Simulation summary

With r²SCAN, we obtain for RhSi [P2_1/c] (remark: without LO-TO splitting) a highest Γ-point phonon frequency of 418 cm^-1.
Calculations on Sr3IrO6 [P2_1/c] with r²SCAN (remark: without LO-TO splitting) yield a highest Γ-point phonon frequency of 730 cm^-1.
With r²SCAN, we obtain for SrCaHfTiO6 [F-43m] (remark: has imaginary modes; without LO-TO splitting) a highest Γ-point phonon frequency of 884 cm^-1.
Calculations on In4SnSe8 [R3m] with r²SCAN+rVV10 (remark: without LO-TO splitting) yield a highest Γ-point phonon frequency of 220 cm^-1.
With r²SCAN, we obtain for Rb2In2B2P4O16(OH)2 [P-1] (remark: without LO-TO splitting) a highest Γ-point phonon frequency of 3668 cm^-1.
With r²SCAN+rVV10, we obtain for GeP2 [Pbam] (remark: without LO-TO splitting) a highest Γ-point phonon frequency of 438 cm^-1.
Calculations on CsLiHgS2 [Cmme] with r²SCAN+rVV10 (remark: without LO-TO splitting) yield a highest Γ-point phonon frequency of 391 cm^-1.
Calculations on NaCuZr2F11 [P-1] with r²SCAN (remark: without LO-TO splitting) yield a highest Γ-point phonon frequency of 632 cm^-1.
Calculations on Cs2ZnRu(CN)6 [Fm-3m] with r²SCAN (remark: has imaginary modes; without LO-TO splitting) yield a highest Γ-point phonon frequency of 2212 cm^-1.
Calculations on Cu5Ge [Cmmm] with r²SCAN (remark: without LO-TO splitting) yield a highest Γ-point phonon frequency of 232 cm^-1.
With r²SCAN, we obtain for CuMgO2 [Cmme] (remark: without LO-TO splitting) a highest Γ-point phonon frequency of 560 cm^-1.
Calculations on Ag3AuO2 [R-3m] with r²SCAN (remark: without LO-TO splitting) yield a highest Γ-point phonon frequency of 551 cm^-1.
With r²SCAN, we obtain for double perovskite Sr2AlSbO6 (remark: has imaginary modes; without LO-TO splitting) a highest Γ-point phonon frequency of 822 cm^-1.
With r²SCAN, we obtain for NiMnSe2 [P-3m1] (remark: without LO-TO splitting) a highest Γ-point phonon frequency of 211 cm^-1.
Calculations on BaSrMo2O8 [I-4m2] with r²SCAN (remark: without LO-TO splitting) yield a highest Γ-point phonon frequency of 938 cm^-1. As measured, BaSrMo2O8 (alloy, I41/a) has a highest zone-centre phonon of 892 cm⁻¹ (FT-Raman).
Calculations on CdPtF6 [R-3] with r²SCAN (remark: without LO-TO splitting) yield a highest Γ-point phonon frequency of 612 cm^-1.
Calculations on Rb2CaMnF6 [Fm-3m] with r²SCAN+U (remark: without LO-TO splitting) yield a highest Γ-point phonon frequency of 488 cm^-1.
Calculations on BaIn2 [Imma] with r²SCAN (remark: without LO-TO splitting) yield a highest Γ-point phonon frequency of 137 cm^-1.
Calculations on CaZnO2 [P3_121] with r²SCAN (remark: without LO-TO splitting) yield a highest Γ-point phonon frequency of 627 cm^-1.
With r²SCAN, we obtain for X1-Ho2SiO5 (remark: without LO-TO splitting) a highest Γ-point phonon frequency of 1049 cm^-1.
With r²SCAN, we obtain for Zr5NiSb3 [P6_3/mcm] (remark: without LO-TO splitting) a highest Γ-point phonon frequency of 269 cm^-1.
With r²SCAN+rVV10, we obtain for BaAgScTe2Se [Cmcm] (remark: has imaginary modes; without LO-TO splitting) a highest Γ-point phonon frequency of 219 cm^-1.
With r²SCAN, we obtain for CuMgAuO4 [Imma] (remark: without LO-TO splitting) a highest Γ-point phonon frequency of 742 cm^-1.
With r²SCAN, we obtain for Sr3P2O2S6 [P-3m1] (remark: has imaginary modes; without LO-TO splitting) a highest Γ-point phonon frequency of 1105 cm^-1.